Relaxed structures from a DFT study of 3C-SiC (F-43m) with Se on 3.12% of the Si sites (1.5×10²¹ cm⁻³); periodic array of neutral dopants, at the undoped r2SCAN lattice

They can include metastable forms, forms that only their symmetry keeps from distorting, and reference structures, such as a clean host or a free molecule. Many lattices were held, and may come from another functional.

A doped cell (32 C, 1 Se and 31 Si atoms), relaxed in r2SCAN on the undoped crystal's lattice:
64
Lattice="8.7134 0 0 0 8.7134 0 0 0 8.7134" pbc="T T T"
Si 2.2 6.513 0.017
Se 0.283 8.43 0.283
C 5.44 1.098 1.086
C 3.276 3.274 1.092
C 7.615 3.273 1.086
C 1.085 5.432 1.085
C 5.439 5.437 1.092
C 3.282 7.628 1.085
C 1.169 1.209 1.169
C 7.504 7.544 1.169
Si 6.49 0.023 2.198
Si 4.357 2.182 2.18
Si 8.69 2.223 2.198
Si 2.177 4.353 2.177
Si 6.531 4.356 2.18
Si 0.017 6.513 2.2
Si 4.36 6.536 2.177
Si 2.2 8.696 2.2
C 3.279 1.09 3.279
C 7.621 1.092 3.262
C 1.092 3.274 3.276
C 5.443 3.27 3.268
C 3.264 5.449 3.264
C 7.624 5.435 3.279
C 1.085 7.628 3.282
C 5.439 7.622 3.276
Si 4.363 0.003 4.363
Si 8.711 0.002 4.363
Si 2.18 2.182 4.357
Si 6.53 2.184 4.363
Si 8.71 4.35 4.363
Si 4.355 4.358 4.355
Si 2.177 6.536 4.36
Si 6.531 6.533 4.357
C 1.086 1.098 5.44
C 5.443 1.088 5.443
C 3.268 3.27 5.443
C 7.625 3.27 5.443
C 1.092 5.437 5.439
C 5.443 5.445 5.443
C 3.276 7.622 5.439
C 7.615 7.628 5.44
Si 2.198 0.023 6.49
Si 6.544 0.012 6.544
Si 4.363 2.184 6.53
Si 8.701 2.17 6.544
Si 2.18 4.356 6.531
Si 6.53 4.35 6.53
Si 4.357 6.533 6.531
Si 8.69 6.516 6.49
C 1.169 7.544 7.504
C 3.262 1.092 7.621
C 7.588 1.126 7.588
C 1.086 3.273 7.615
C 5.443 3.27 7.625
C 3.279 5.435 7.624
C 7.621 5.451 7.621
C 5.44 7.628 7.615
Si 4.363 0.002 8.711
Si 2.198 2.223 8.69
Si 6.544 2.17 8.701
Si 4.363 4.35 8.71
Si 8.711 4.35 8.711
Si 6.49 6.516 8.69

A doped cell (32 C, 1 Se and 31 Si atoms, net moment 0.7 μB), relaxed in r2SCAN on the undoped crystal's lattice:
64
Lattice="8.7134 0 0 0 8.7134 0 0 0 8.7134" pbc="T T T"
Se 0 0 0
Si 4.357 0 0
Si 6.505 2.209 0.009
Si 0 4.357 0
Si 4.357 4.357 0
Si 2.209 6.505 0.009
C 5.445 1.09 1.09
C 3.278 3.278 1.092
C 7.623 3.269 1.09
C 1.09 5.445 1.09
C 5.435 5.435 1.092
C 3.269 7.623 1.09
C 1.189 1.189 1.189
C 7.525 7.525 1.189
Si 6.505 0.009 2.209
Si 4.357 2.182 2.182
Si 8.704 2.209 2.209
Si 2.182 4.357 2.182
Si 6.531 4.357 2.182
Si 0.009 6.505 2.209
Si 4.357 6.531 2.182
Si 2.209 8.704 2.209
C 3.278 1.092 3.278
C 7.623 1.09 3.269
C 1.092 3.278 3.278
C 5.445 3.268 3.268
C 3.268 5.445 3.268
C 7.622 5.435 3.278
C 1.09 7.623 3.269
C 5.435 7.622 3.278
Si 0 0 4.357
Si 4.357 0 4.357
Si 2.182 2.182 4.357
Si 6.531 2.182 4.357
Si 0 4.357 4.357
Si 4.357 4.357 4.357
Si 2.182 6.531 4.357
Si 6.531 6.531 4.357
C 1.09 1.09 5.445
C 5.435 1.092 5.435
C 3.268 3.268 5.445
C 7.622 3.278 5.435
C 1.092 5.435 5.435
C 5.445 5.445 5.445
C 3.278 7.622 5.435
C 7.623 7.623 5.445
Si 2.209 0.009 6.505
Si 0.009 2.209 6.505
Si 4.357 2.182 6.531
Si 2.182 4.357 6.531
Si 6.531 4.357 6.531
Si 4.357 6.531 6.531
Si 8.704 6.505 6.505
Si 6.505 8.704 6.505
C 7.525 1.189 7.525
C 1.189 7.525 7.525
C 3.269 1.09 7.623
C 1.09 3.269 7.623
C 5.435 3.278 7.622
C 3.278 5.435 7.622
C 7.623 5.445 7.623
C 5.445 7.623 7.623
Si 2.209 2.209 8.704
Si 6.505 6.505 8.704

A doped cell (32 C, 1 Se and 31 Si atoms, net moment 0.7 μB), relaxed in r2SCAN on the undoped crystal's lattice:
64
Lattice="8.7134 0 0 0 8.7134 0 0 0 8.7134" pbc="T T T"
Si 0.003 4.35 0.003
Si 2.217 6.496 0.026
Se 0.033 8.68 0.033
Si 4.363 8.711 0.003
C 5.451 1.09 1.086
C 3.271 3.268 1.092
C 7.623 3.262 1.086
C 1.096 5.434 1.096
C 5.446 5.442 1.092
C 3.28 7.617 1.096
C 1.174 1.123 1.174
C 7.591 7.539 1.174
Si 6.517 0.014 2.203
Si 4.359 2.177 2.18
Si 8.699 2.197 2.203
Si 2.186 4.349 2.186
Si 6.536 4.355 2.18
Si 0.026 6.496 2.217
Si 4.364 6.528 2.186
Si 2.217 8.687 2.217
C 3.274 1.089 3.274
C 7.626 1.088 3.271
C 1.092 3.268 3.271
C 5.443 3.27 3.263
C 3.27 5.443 3.27
C 7.624 5.439 3.274
C 1.096 7.617 3.28
C 5.446 7.621 3.271
Si 4.351 0.001 4.351
Si 2.18 2.177 4.359
Si 6.527 2.187 4.353
Si 4.357 4.356 4.357
Si 8.712 4.362 4.351
Si 2.186 6.528 4.364
Si 6.536 6.533 4.359
Si 0.003 8.711 4.363
C 5.417 1.094 5.417
C 3.263 3.27 5.443
C 7.619 3.297 5.417
C 1.092 5.442 5.446
C 5.443 5.451 5.443
C 3.271 7.621 5.446
C 1.086 1.09 5.451
C 7.623 7.628 5.451
Si 2.203 0.014 6.517
Si 6.496 0.014 6.496
Si 4.353 2.187 6.527
Si 8.699 2.217 6.496
Si 2.18 4.355 6.536
Si 6.527 4.36 6.527
Si 4.359 6.533 6.536
Si 8.699 6.511 6.517
C 7.442 1.271 7.442
C 3.271 1.088 7.626
C 1.086 3.262 7.623
C 5.417 3.297 7.619
C 3.274 5.439 7.624
C 7.626 5.442 7.626
C 1.174 7.539 7.591
C 5.451 7.628 7.623
Si 2.203 2.197 8.699
Si 6.496 2.217 8.699
Si 4.351 4.362 8.712
Si 6.517 6.511 8.699

A doped cell (32 C, 1 Se and 31 Si atoms), relaxed in r2SCAN on the undoped crystal's lattice:
64
Lattice="8.7134 0 0 0 8.7134 0 0 0 8.7134" pbc="T T T"
Se 0 0 0
Si 4.357 0 0
Si 6.506 2.207 0.023
Si 0 4.357 0
Si 4.357 4.357 0
Si 2.207 6.506 0.023
C 1.134 1.134 1.134
C 5.443 1.09 1.09
C 3.27 3.27 1.092
C 7.624 3.27 1.09
C 1.09 5.443 1.09
C 5.444 5.444 1.092
C 3.27 7.624 1.09
C 7.58 7.58 1.134
Si 6.506 0.023 2.207
Si 4.356 2.183 2.183
Si 8.69 2.207 2.207
Si 2.183 4.356 2.183
Si 6.531 4.358 2.183
Si 0.023 6.506 2.207
Si 4.358 6.531 2.183
Si 2.207 8.69 2.207
C 3.27 1.092 3.27
C 7.624 1.09 3.27
C 1.092 3.27 3.27
C 5.445 3.268 3.268
C 3.268 5.445 3.268
C 7.621 5.444 3.27
C 1.09 7.624 3.27
C 5.444 7.621 3.27
Si 0 0 4.357
Si 4.357 0 4.357
Si 2.183 2.183 4.356
Si 6.531 2.183 4.358
Si 0 4.357 4.357
Si 4.357 4.357 4.357
Si 2.183 6.531 4.358
Si 6.531 6.531 4.356
C 1.09 1.09 5.443
C 5.444 1.092 5.444
C 3.268 3.268 5.445
C 7.621 3.27 5.444
C 1.092 5.444 5.444
C 5.445 5.445 5.445
C 3.27 7.621 5.444
C 7.624 7.624 5.443
Si 2.207 0.023 6.506
Si 0.023 2.207 6.506
Si 4.358 2.183 6.531
Si 2.183 4.358 6.531
Si 6.531 4.356 6.531
Si 4.356 6.531 6.531
Si 8.69 6.506 6.506
Si 6.506 8.69 6.506
C 3.27 1.09 7.624
C 7.58 1.134 7.58
C 1.09 3.27 7.624
C 5.444 3.27 7.621
C 3.27 5.444 7.621
C 7.624 5.443 7.624
C 1.134 7.58 7.58
C 5.443 7.624 7.624
Si 2.207 2.207 8.69
Si 6.506 6.506 8.69
